Mg$_{3}$RuPd$_{2}$Si$_{3}$ (P$\bar{6}$2m, hexagonal) / PET-OMAD-S (machine-learned potential) / VRH shear modulus G: 55.33 GPa / polycrystalline Young's modulus (Hill): 145.0 GPa / c$_{11}$: 210.0 GPa / c$_{12}$: 113.6 GPa / c$_{13}$: 91.91 GPa / c$_{33}$: 155.4 GPa
CsRbAgAs (P21/m) / MACE-MPA-0 (machine-learned potential) / VRH shear modulus G: 6.97 GPa / polycrystalline Young's modulus (Hill): 18.13 GPa / Poisson's ratio ν$_{H}$ in the Hill approximation: 0.301 / v$_{L}$ (polycrystal): 2.301 km/s / S-wave velocity of the polycrystalline material: 1.229 km/s / θ$_{D}$ from elastic constants: 123.7 K
Pt7Ni (Fm-3m) / MACE-MPA-0 (machine-learned potential) / VRH shear modulus G: 64.13 GPa / polycrystalline Young's modulus (Hill): 176.9 GPa / c$_{11}$: 303.3 GPa / c$_{12}$: 215.1 GPa / c$_{44}$: 82.41 GPa / Poisson's ratio ν$_{H}$ in the Hill approximation: 0.379
Ti$_{5}$C$_{2}$N$_{3}$ (Immm, orthorhombic) / SevenNet-0 (machine-learned potential) / VRH shear modulus G: 155.4 GPa / polycrystalline Young's modulus (Hill): 394.2 GPa / Poisson's ratio ν$_{H}$ in the Hill approximation: 0.268 / v$_{L}$ (polycrystal): 9.750 km/s / S-wave velocity of the polycrystalline material: 5.487 km/s / θ$_{D}$ from elastic constants: 848.7 K [expt.: Ti5C2N3 (alloy, Fm-3m): Young's modulus = 459 GPa (298 K, sound velocity), Poisson's ratio = 0.212 (298 K, sound velocity); TiC0.40N0.60 (alloy, Fm-3m): shear modulus = 199 GPa (296 K, surface Brillouin scattering)]
MoIrRh$_{3}$Ni$_{3}$ (P$\bar{4}$m2, tetragonal) / MACE-MPA-0 (machine-learned potential) / VRH shear modulus G: 108.5 GPa / polycrystalline Young's modulus (Hill): 284.7 GPa / c$_{11}$: 349.8 GPa / c$_{12}$: 206.8 GPa / c$_{13}$: 195.8 GPa / c$_{33}$: 373.3 GPa
CaBr2 (Pnma) / r²SCAN / VRH shear modulus G: 7.66 GPa / polycrystalline Young's modulus (Hill): 19.52 GPa / Poisson's ratio ν$_{H}$ in the Hill approximation: 0.275 / v$_{L}$ (polycrystal): 2.748 km/s / S-wave velocity of the polycrystalline material: 1.531 km/s / θ$_{D}$ from elastic constants: 156.8 K
Hg4Se3S (P-43m) / GGA-PBEsol / VRH shear modulus G: 14.27 GPa / polycrystalline Young's modulus (Hill): 39.31 GPa / c$_{11}$: 63.80 GPa / c$_{12}$: 48.41 GPa / c$_{44}$: 21.55 GPa / Poisson's ratio ν$_{H}$ in the Hill approximation: 0.378
Pd$_{4}$Ag$_{2}$Au$_{3}$ (Immm, orthorhombic) / PET-MAD-S 1.6 (machine-learned potential) / VRH shear modulus G: 37.05 GPa / polycrystalline Young's modulus (Hill): 101.4 GPa / Poisson's ratio ν$_{H}$ in the Hill approximation: 0.368 / v$_{L}$ (polycrystal): 3.575 km/s / S-wave velocity of the polycrystalline material: 1.633 km/s / θ$_{D}$ from elastic constants: 215.8 K
CoMn$_{2}$Ni$_{6}$ (C2/m, monoclinic) / SevenNet-0 (machine-learned potential) / VRH shear modulus G: 52.50 GPa / polycrystalline Young's modulus (Hill): 140.7 GPa / Poisson's ratio ν$_{H}$ in the Hill approximation: 0.340 / v$_{L}$ (polycrystal): 5.002 km/s / S-wave velocity of the polycrystalline material: 2.462 km/s / θ$_{D}$ from elastic constants: 369.0 K
Hg$_{3}$BeSTe$_{3}$ (R3m, rhombohedral) / r²SCAN / VRH shear modulus G: 15.28 GPa / polycrystalline Young's modulus (Hill): 41.32 GPa / c$_{11}$: 67.23 GPa / c$_{12}$: 33.56 GPa / c$_{13}$: 33.16 GPa / c$_{33}$: 89.16 GPa
Ti$_{3}$Co$_{3}$GeSi$_{2}$ (P$\bar{6}$, hexagonal) / SevenNet-0 (machine-learned potential) / VRH shear modulus G: 51.26 GPa / polycrystalline Young's modulus (Hill): 139.5 GPa / c$_{11}$: 219.8 GPa / c$_{12}$: 127.8 GPa / c$_{13}$: 145.3 GPa / c$_{33}$: 229.6 GPa
VCu$_{3}$ (P6$_{3}$/mmc, hexagonal) / SevenNet-0 (machine-learned potential) / VRH shear modulus G: 54.23 GPa / polycrystalline Young's modulus (Hill): 145.6 GPa / Poisson's ratio ν$_{H}$ in the Hill approximation: 0.342 / v$_{L}$ (polycrystal): 5.221 km/s / S-wave velocity of the polycrystalline material: 2.559 km/s / θ$_{D}$ from elastic constants: 372.6 K
Mg$_{5}$Hg$_{2}$Se$_{3}$Te$_{4}$ (R3m, rhombohedral) / PET-OMat-S+D3(BJ) (machine-learned potential) / VRH shear modulus G: 12.89 GPa / polycrystalline Young's modulus (Hill): 35.04 GPa / c$_{11}$: 62.16 GPa / c$_{12}$: 33.05 GPa / c$_{13}$: 28.42 GPa / c$_{33}$: 69.49 GPa
Mg$_{2}$Cu (Fm$\bar{3}$m, cubic), lattice fixed to that of Mg$_{2}$Ni / CHGNet 0.3.0 (machine-learned potential) / VRH shear modulus G: 12.67 GPa / polycrystalline Young's modulus (Hill): 35.48 GPa / c$_{11}$: 83.69 GPa / c$_{12}$: 47.30 GPa / c$_{44}$: 9.90 GPa / Poisson's ratio ν$_{H}$ in the Hill approximation: 0.401
gamma′-Ni$_{3}$Al (Pm$\bar{3}$m, cubic) / EAM (force field) / VRH shear modulus G: 43.52 GPa / polycrystalline Young's modulus (Hill): 115.8 GPa / c$_{11}$: 146.2 GPa / c$_{12}$: 98.27 GPa / c$_{44}$: 64.84 GPa / Poisson's ratio ν$_{H}$ in the Hill approximation: 0.331 [expt.: shear modulus = 77.8 GPa (L1_2), Young's modulus = 200 GPa (L1_2, 298 K), C11 = 223 GPa (single crystal, 300 K), C12 = 149 GPa, C44 = 125.1 GPa (single crystal, 300 K), Poisson's ratio = 0.305 (cubic L12, ceramic, 300 K)]
MgCdS2 (P4/mmm), on the lattice of MgCdSe2 / GGA-PBEsol / VRH shear modulus G: 27.19 GPa / polycrystalline Young's modulus (Hill): 67.14 GPa / c$_{11}$: 85.78 GPa / c$_{12}$: 9.97 GPa / c$_{13}$: 30.84 GPa / c$_{33}$: 64.73 GPa
Zr$_{6}$NiSe$_{2}$ (P$\bar{6}$2m, hexagonal) / SevenNet-l3i5 (machine-learned potential) / VRH shear modulus G: 39.57 GPa / polycrystalline Young's modulus (Hill): 104.7 GPa / c$_{11}$: 162.8 GPa / c$_{12}$: 90.79 GPa / c$_{13}$: 72.94 GPa / c$_{33}$: 111.6 GPa
La$_{3}$CuO$_{6}$ (P2/m, monoclinic) / SevenNet-0+D3(BJ) (machine-learned potential) / VRH shear modulus G: 44.59 GPa / polycrystalline Young's modulus (Hill): 118.5 GPa / Poisson's ratio ν$_{H}$ in the Hill approximation: 0.329 / v$_{L}$ (polycrystal): 5.181 km/s / S-wave velocity of the polycrystalline material: 2.616 km/s / θ$_{D}$ from elastic constants: 356.6 K
Ba$_{2}$MgSe$_{2}$F$_{2}$ (P$\bar{4}$m2, tetragonal) / SevenNet-0+D3(BJ) (machine-learned potential) / VRH shear modulus G: 23.15 GPa / polycrystalline Young's modulus (Hill): 59.94 GPa / c$_{11}$: 86.90 GPa / c$_{12}$: 25.48 GPa / c$_{13}$: 36.91 GPa / c$_{33}$: 66.45 GPa
CoRh$_{3}$Sb$_{4}$P$_{4}$ (P1, triclinic) / MACE-MPA-0 (machine-learned potential) / VRH shear modulus G: 59.85 GPa / polycrystalline Young's modulus (Hill): 154.3 GPa / Poisson's ratio ν$_{H}$ in the Hill approximation: 0.289 / v$_{L}$ (polycrystal): 5.220 km/s / S-wave velocity of the polycrystalline material: 2.841 km/s / θ$_{D}$ from elastic constants: 358.3 K
CrCu$_{4}$ (I4/m, tetragonal) / SevenNet-l3i5 (machine-learned potential) / VRH shear modulus G: 35.39 GPa / polycrystalline Young's modulus (Hill): 97.36 GPa / c$_{11}$: 169.8 GPa / c$_{12}$: 110.3 GPa / c$_{13}$: 114.3 GPa / c$_{33}$: 154.9 GPa
KNaNb2S6 (Cm) / MACE-MPA-0 (machine-learned potential) / VRH shear modulus G: 18.91 GPa / polycrystalline Young's modulus (Hill): 48.13 GPa / Poisson's ratio ν$_{H}$ in the Hill approximation: 0.273 / v$_{L}$ (polycrystal): 4.412 km/s / S-wave velocity of the polycrystalline material: 2.467 km/s / θ$_{D}$ from elastic constants: 285.3 K
PtCo3B2 (Fmm2) / PET-OMat-S (machine-learned potential) / VRH shear modulus G: 68.94 GPa / polycrystalline Young's modulus (Hill): 189.5 GPa / Poisson's ratio ν$_{H}$ in the Hill approximation: 0.374 / v$_{L}$ (polycrystal): 5.518 km/s / S-wave velocity of the polycrystalline material: 2.474 km/s / θ$_{D}$ from elastic constants: 390.0 K
V$_{5}$Ru$_{2}$Fe (I4/mmm, tetragonal) / MACE-MPA-0 (machine-learned potential) / VRH shear modulus G: 96.38 GPa / polycrystalline Young's modulus (Hill): 256.1 GPa / c$_{11}$: 375.8 GPa / c$_{12}$: 181.7 GPa / c$_{13}$: 188.8 GPa / c$_{33}$: 367.4 GPa